Simulation summary

At the HSE06 level, La5Al3Ge3O18 (P-1) shows a magnetic moment per atom of 0.00 μ_B/atom.
At the r²SCAN level, a neutral O monovacancy (V_O) in SrCu7O12 (Im-3) (O-rich) shows a formation energy E_f of 0.42 eV.
At the r2SCAN+rVV10 level, Sr3BeO4 (R-3c) shows a magnetic moment per atom of 0.00 μ_B/atom.
According to r²SCAN, Na2Mg5HfTa4Ru4 (P4mm) has a mean surface energy of the equilibrium morphology of 0.64 J/m², a percentage of total facet area from the dominant form in the equilibrium morphology of 73 %, a flatness of the crystal's equilibrium form of 5.1, an equilibrium crystal shape (ECS) elongation of 1, a sphericity of the Wulff shape of 0.60 and an E_f of a 5 nm nanoparticle of -0.125 eV/atom.
According to r²SCAN, Sr2RuMoO8 (I-4) has a magnetic moment per atom of 0.00 μ_B/atom.
According to r²SCAN, NiGa (P6/mmm) has a bulk elastic modulus of 147 GPa.
According to r2SCAN+rVV10, the Tl(OH)F2·H2O (20-1) surface (Cm) has a surface energy σ of 0.51 J/m².
According to r²SCAN, Sc4SiTe3 (P2/c) has a V/N of 24.4 Å³/atom.
At the r²SCAN level, Dy2O3 (Pnma) shows a V/N of 12.7 Å³/atom. In the lab, Dy2O3 (Ia-3) shows a volume of 15.01 Å³/atom (diffraction).
At the r2SCANh level, Ga19Sn5SbO40 (Cm) shows a computed electronic band gap of 1.82 eV.
At the r²SCAN level, AcZrO2N (Pnma) shows a crystal density of 8.24 g/cc, a formation energy ΔE_cp relative to the most competing phases of -11 meV atom⁻¹ and a cohesive energy (E_coh) of 6.97 eV/atom.
According to HSE06, AuGaS2 (Ibam) has a computed E_g (direct) of 1.45 eV and a computed band gap with SOC of 1.32 eV.
According to r²SCAN, the (101) surface of Na5Ta12N20 (C2/m) has a surface energy σ of 1.03 J/m².
According to r²SCAN, KBaSnNbO6 (P4/nmm) has a formation energy from the elements of -2.63 eV/atom.
At the HSE06 level, ZnPdF6 (R-3) shows a computed E_g (direct) of 3.92 eV and a computed band gap with SOC of 3.93 eV.
At the r²SCAN level, the Co5Ge (001) surface (Cmme) shows a workfunction of 4.52 eV.
At the HSE06 level, Sr3(SO4)F4 (Pmma) shows a computed electronic band gap of 7.03 eV.
According to r2SCAN+rVV10, the Bi14PdBr16 (01-1) surface (P-1) has a surface energy σ of 0.22 J/m².
At the r2SCAN+rVV10 level, SnP2N4 (Pna21) shows a computed electronic band gap of 2.84 eV.
At the r²SCAN level, Fe6GaSb3 (R3m) shows a G of 51 GPa and a Young's modulus E of 129 GPa.
At the r²SCAN level, Al4Ge3O12 (C2/c) shows a G of 103 GPa and a Young's modulus E of 253 GPa.
At the r²SCAN level, MgTe (Pm-3n) shows a formation energy from the elements of -0.95 eV/atom. In experiments on MgTe (phase not stated), the formation enthalpy is -50 kcal/mol, or -1.08 eV/atom (298 K).
At the GGA-PBEsol level, AcHf2N3 (P-3m1) shows a mean surface energy of the equilibrium morphology of 1.32 J/m², a percentage of total facet area from the dominant form in the equilibrium morphology of 38 %, a flatness of the crystal's equilibrium form of 1.01, an equilibrium crystal shape (ECS) elongation of 1, a sphericity of the Wulff shape of 0.89 and an E_f of a 5 nm nanoparticle of -1.489 eV/atom.
At the r²SCAN level, NaHfOBr3 (Cmmm) shows a magnetic moment per atom of 0.00 μ_B/atom.